AsCs2Cu [#63] | PET-MAD-S 1.6 (machine-learned potential) | volume 35.1 Å³ per atom
CaO6SeSi [#149] | r2SCAN meta-GGA | volume 11.0 Å³ per atom
CdSn5Te5S [Cm] | SevenNet-l3i5 (machine-learned potential) | volume 31.3 Å³ per atom
AsAu2O8P [#81] | vdW-DF3-opt2 | volume 13.2 Å³ per atom
GaLaPt2 [#194] | PET-OMAD-S (machine-learned potential) | volume 20.5 Å³ per atom
BaPbTiSnO6 [Pmmm] | SevenNet-l3i5+D3(BJ) (machine-learned potential) | volume 13.4 Å³ per atom
Cl6MnTl2 [#225] | r2SCAN meta-GGA | volume 25.5 Å³ per atom
InBi [P4/nmm] | OFR2 | volume 29.9 Å³ per atom [lab value: volume = 29.88 Å³/atom (diffraction)]
In4AlAsSb4 [Cm] | N12 | volume 32.2 Å³ per atom
InSc2Zr [#119] | r2SCAN meta-GGA | volume 22.8 Å³ per atom
BPTa2 [#194] | GGA-PBEsol | volume 13.7 Å³ per atom
I4OS3Zr2 [#1] | r2SCAN+D3(BJ) | volume 29.8 Å³ per atom
Nb2PdS6 [#12] | rVV10 | volume 20.0 Å³ per atom
Al2Pd3Zn2 [#166] | r2SCAN meta-GGA | volume 15.2 Å³ per atom
PtTe [P63/mmc] | r2SCAN meta-GGA | volume 21.9 Å³ per atom [lab value: volume = 19.93 Å³/atom (diffraction)]
BaSiF6 (barium hexafluorosilicate) [#166] | r2SCAN meta-GGA | volume 13.1 Å³ per atom [lab value: volume = 13.08 Å³/atom (diffraction)]
BaCd2Rb2S4 [#12] | HSE06 hybrid DFT | volume 31.4 Å³ per atom
Au2Cu [#62] | GGA-PBEsol | volume 15.2 Å³ per atom
PdCoSb4 [P21/c] | MACE-MPA-0 (machine-learned potential) | volume 21.8 Å³ per atom
Al2As2In6P3Sb3 [#8] | r2SCAN meta-GGA | volume 28.3 Å³ per atom
Hf2Nb2Zn [#139] | PET-OMAD-S (machine-learned potential) | volume 18.3 Å³ per atom
Ba2O6TaZr [#225] | r2SCAN+D3(BJ)-ATM | volume 14.2 Å³ per atom
ordered Si0.5Ge0.5C [#8] | HSE06 hybrid DFT | volume 11.0 Å³ per atom
As5BGa2In2 [#8] | GGA-PBEsol | volume 22.5 Å³ per atom